Simulation summary

With HSE06, we obtain for a neutral Cu interstitial in Sr6GaN5 (space group P63/mcm) (24-atom cell) (remark: doubtful: the moment doesn't fit the electron count, so bands are partly filled on this k-mesh) a theoretical widest DOS gap near the Fermi level EF of 1.209 eV, a theoretical HOMO-LUMO gap of 0.000 eV, a M_tot per cell of 0.500 μB and a maximum local spin moment of 0.154 μB.
With PBE+D3(BJ), we obtain for Nb_{W} in MoWS3Se (space group P3m1) (1 in 4) a theoretical widest DOS gap near the Fermi level EF of 0.537 eV and a theoretical HOMO-LUMO gap of 0.000 eV.
Experimentally, MoSSe (P3m1) has an optical gap of 1.78 eV (film, 1 layer, 0 K, photoluminescence of the neutral exciton). With PBE0, we obtain for MoSSe (space group P-3m1) (under -3% of biaxial strain in the (0001) plane (on the ordered crystal's own axes)) a theoretical widest DOS gap near the Fermi level EF of 1.948 eV and a theoretical HOMO-LUMO gap of 1.948 eV.
As measured, undoped SnAg2BaSe4 (I222) has a band gap of 1.42 eV (298 K, diffuse reflectance). Calculations on neutral Ag_{Sn} in SnAg2BaSe4 (space group I222) (32-atom cell) with B3LYP (remark: doubtful) yield a theoretical widest DOS gap near the Fermi level EF of 0.907 eV.
With r2SCAN0, we obtain for SnGeS2Se2 (space group C2/m) a theoretical widest DOS gap near the Fermi level EF of 1.692 eV and a theoretical HOMO-LUMO gap of 1.692 eV.
With r2SCAN, we obtain for rock salt barium telluride (space group Fm-3m) a theoretical widest DOS gap near the Fermi level EF of 1.746 eV and a theoretical HOMO-LUMO gap of 1.746 eV.
With HSE06@PBE, we obtain for neutral Cd_{i} in ordered Cd0.75Zn0.25Te (space group P-43m) (32-atom cell) a theoretical widest DOS gap near the Fermi level EF of 0.953 eV and a theoretical HOMO-LUMO gap of 0.953 eV.
In experiments on WMoS2Se2 (alloy, P63/mmc), the optical gap is 1.74 eV (nanostructure, UV-Vis absorbance). With r2SCAN+D3(BJ), we obtain for a neutral S-on-Se antisite (site 3 of 4) in WMoS2Se2 (space group P3m1) (36-atom cell) a theoretical widest DOS gap near the Fermi level EF of 0.553 eV and a theoretical HOMO-LUMO gap of 0.553 eV.
With r2SCAN, we obtain for cadmium selenite (space group Pnma) a theoretical widest DOS gap near the Fermi level EF of 3.771 eV and a theoretical HOMO-LUMO gap of 3.771 eV.
Experiment gives undoped SnO (P4/nmm) a band gap of 0.7 eV. With HSE06, we obtain for neutral O_{i} in tin monoxide (space group Pmn21) (under +2.4% of biaxial strain in the (010) plane, 32-atom cell) a theoretical widest DOS gap near the Fermi level EF of 2.075 eV and a theoretical HOMO-LUMO gap of 2.075 eV.
With AM05, we obtain for Ca2Sr2SiGe (space group Pmn21) a theoretical widest DOS gap near the Fermi level EF of 0.393 eV and a theoretical HOMO-LUMO gap of 0.393 eV.
With PBE, we obtain for AlInSc2O6 (space group R3) a theoretical widest DOS gap near the Fermi level EF of 3.598 eV and a theoretical HOMO-LUMO gap of 3.598 eV.